Formula & Space group & System & Method & Result & experiment \\
\hline
BaPtZn & P63/mmc & - & hybrid DFT (HSE06) & min. optical phonon freq. at Γ (imag. as negative) 47.64 cm^-1 & - \\
MgZr2Rh & P4mm, no. 99 & - & DFT-PBEsol & density of electronic states g(E) within roughly 0.2 eV on either side of the Fermi level 0.494 states/eV per atom; mean carrier speed at the Fermi energy 4.026 10⁵ m/s; arithmetic mean of the Voigt and Reuss shear moduli 53.44 GPa; Young's modulus E in the Hill approximation 135.8 GPa; elastic stiffness coefficient c11 174.9 GPa; elastic stiffness coefficient c12 72.57 GPa & - \\
tin selenide (SnSe) & P3m1, no. 156 & - & rSCAN & density of electronic states g(E) within roughly 0.2 eV on either side of the Fermi level 0.038 states/eV per atom & - \\
MAX-phase V2GaC & - & uniaxially strained by +3.6% along [11-20] & HISS & calculated band-gap energy 0.00 eV & - \\
ZrIr2 & Cmmm, no. 65 & - & OFR2 & density of electronic states g(E) within roughly 0.2 eV on either side of the Fermi level 0.602 states/eV per atom & - \\
Pt3Se4Te2 & P3m1 & +1.6% uniaxial strain along [11-20] & rVV10 & density of electronic states g(E) within roughly 0.2 eV on either side of the Fermi level 0.355 states/eV per atom; E_strained − E_unstrained 1.936 meV/atom; uniaxial tensile stress (negative in compression) 1.667 GPa & - \\
Ce2BiO2 & I4/mmm, no. 139 & - & DFT-PBEsol & mean atomic volume 20.2 Å³/atom & volume = 22.35 Å³/atom (diffraction) \\
SrPtSi2 & R-3m, no. 166 & - & DFT (r2SCAN) & basal-plane resistivity scaling figure of merit (ρ0λ) 15.07 10⁻¹⁶ Ω m²; (ρλ)_c 34.89 10⁻¹⁶ Ω m² & - \\
Ge3S4Te2 & P3m1, no. 156 & - & r2SCAN+rVV10 & mean atomic volume 22.3 Å³/atom & - \\
Ba2Ir2RhAuB4 & C222 & - & PBEsol+DMFT & maximum dynamically screened moment of a d shell in the paramagnetic state 0.027 μ_B; max. instantaneous d moment 1.230 μ_B; mass enhancement m*/m 1.005 & - \\
CaMgPt2Al & I-4m2 & - & DFT-PBEsol & electrical resistivity at 300 K 9.4 μΩ cm & - \\
zinc blende magnesium selenide & - & - & DFT (r2SCAN) & a-axis length 5.939 angstrom; density ρ 3.275 g/cm3; average nearest-neighbor distance ⟨dNN⟩ 2.572 angstrom; minimum distance from Se to its nearest neighbors 2.572 angstrom; largest Se–ligand distance in the first coordination shell 2.572 angstrom & MgSe (phase not stated): density = 4.21 g/cm³ \\
SrBi2Sc2O7 & R32, no. 155 & - & MACE-MPA-0 (machine-learned potential) & mean atomic volume 19.6 Å³/atom & - \\
Cs4Sn3PbSb4 & P3m1 & -2.4% biaxial strain in the (10-10) plane, other dimensions held & r2SCANh & calculated band-gap energy 0.56 eV & - \\
CAS2 (CaAl2Si2O8) & P-3, no. 147 & - & DFT (r2SCAN) & ΔEf -3.25 eV atom⁻¹ & CaAl2Si2O8 (anorthite, P-1): formation enthalpy = -1012.5 kcal/mol (298 K) \\
SrRhAl4Si2 & P4/mmm, no. 123 & - & DFT (LDA) & density of electronic states g(E) within roughly 0.2 eV on either side of the Fermi level 0.226 states/eV per atom & - \\